triclinic NbS3 by HSE06 hybrid DFT -> calculated widest gap near the Fermi level 1.109 eV, calculated gap between filled and empty levels 1.109 eV [measured: band gap = 1.0 eV (photoconduction edge)]
BeTe (space group R-3m), Se substituting for Te, 1 in 26 by HSE06+D3(BJ) -> calculated widest gap near the Fermi level 2.542 eV, calculated gap between filled and empty levels 2.542 eV [measured: undoped BeTe (zincblende, F-43m): band gap = 2.7 eV]
In4Al3As4Sb3 (space group Imm2), neutral missing arsenic atom (V_As) (site 3 of 4), supercell of 28 atoms by HSE06 hybrid DFT (remark: doubtful: a missing or small moment may come from starting with too little spin, or none) -> calculated widest gap near the Fermi level 0.206 eV, calculated gap between filled and empty levels 0.000 eV, net spin moment of the cell 0.000 μB, largest spin moment on one atom 0.000 μB
stibnite Sb2S3 (space group Pnma), As substituting for S (2-fold site), 1 in 24 by DD-r²SCANH -> calculated widest gap near the Fermi level 0.947 eV, calculated gap between filled and empty levels 0.947 eV, net spin moment of the cell 1 μB, largest spin moment on one atom 0.479 μB [measured: undoped Sb2S3 (Pnma): band gap = 1.62 eV]
TeSe2 (space group C2) by HISS -> calculated widest gap near the Fermi level 1.520 eV, calculated gap between filled and empty levels 1.520 eV
zincblende MgSe by HSE06 hybrid DFT -> calculated widest gap near the Fermi level 3.686 eV, calculated gap between filled and empty levels 3.686 eV [measured: band gap = 4.05 eV (zinc blende, 300 K)]
Ba2ZnO3 (space group C2/c), Ge substituting for O (site 1 of 4), 1 in 12 by HSE12s -> calculated widest gap near the Fermi level 1.686 eV, calculated gap between filled and empty levels 1.686 eV
MgAl2Se4 (space group P-42m) by evGW0@PBEsol -> calculated widest gap near the Fermi level 3.252 eV, calculated gap between filled and empty levels 3.252 eV
beta-TeO3 by HSE06 hybrid DFT -> calculated widest gap near the Fermi level 2.932 eV, calculated gap between filled and empty levels 2.932 eV [measured: band gap = 3.1 eV (reanalysis of a published diffuse reflectance spectrum)]
Ca6GeO8 (space group Fm-3m), neutral missing oxygen atom (V_O) (6-fold site), supercell of 30 atoms by B3PW91 -> calculated widest gap near the Fermi level 3.063 eV, calculated gap between filled and empty levels 1.355 eV
SrZnC2N4 (space group P2_1/m), selenium atom occupying a nitrogen lattice site (Se_N) (site 2 of 3), 1/16 substitution by HSE06 hybrid DFT -> calculated widest gap near the Fermi level 1.667 eV, calculated gap between filled and empty levels 1.667 eV, net spin moment of the cell 1 μB, largest spin moment on one atom 0.210 μB
Ba2Lu2O5 (space group Ima2), Se substituting for O (site 1 of 3), 1 in 20 by HSE06 hybrid DFT -> calculated widest gap near the Fermi level 3.795 eV, calculated gap between filled and empty levels 3.795 eV
SrMg2N2 (space group P4mm), neutral lithium at an interstitial site (Li_i), supercell of 30 atoms by r2SCAN meta-GGA -> calculated widest gap near the Fermi level 1.421 eV, calculated gap between filled and empty levels 0.000 eV
Ni6V6O19Cl2 (space group P1), close pair by HSE06 hybrid DFT (remark: doubtful) -> calculated widest gap near the Fermi level 1.942 eV, calculated gap between filled and empty levels 1.942 eV, net spin moment of the cell 12 μB, largest spin moment on one atom 1.751 μB
NaAg2BiBr6 (space group R3), neutral hydrogen at an interstitial site (H_i), supercell of 30 atoms by HSE06 hybrid DFT -> calculated widest gap near the Fermi level 3.007 eV, calculated gap between filled and empty levels 0.000 eV
In5GaP4Sb2 (space group C222), neutral missing indium atom (V_In) (site 3 of 3), supercell of 24 atoms by r2SCAN meta-GGA -> calculated widest gap near the Fermi level 0.398 eV, calculated gap between filled and empty levels 0.000 eV